When CdSe (space group Fm-3m) (started as rocksalt) is calculated with revPBE+D3(BJ), the shear modulus (VRH average) is 32.82 GPa, the polycrystalline Young's modulus (Hill) is 85.29 GPa, the elastic constant C11 is 135.2 GPa, the elastic constant C12 is 38.80 GPa, the elastic constant C44 is 25.26 GPa and the ν (Hill average) is 0.300. In experiments on CdSe (P63mc), the shear modulus is 15.3 GPa, the Young's modulus is 42 GPa and the Poisson's ratio is 0.38 (polycrystal, 295 K, from pulse-echo speeds of sound). We ran EAM (force field) on Mg3Cu5 intermetallic (space group No. 21) (+1% uniaxial strain along [001]) and found that its cell volume per atom is 16.1 Å³ per atom.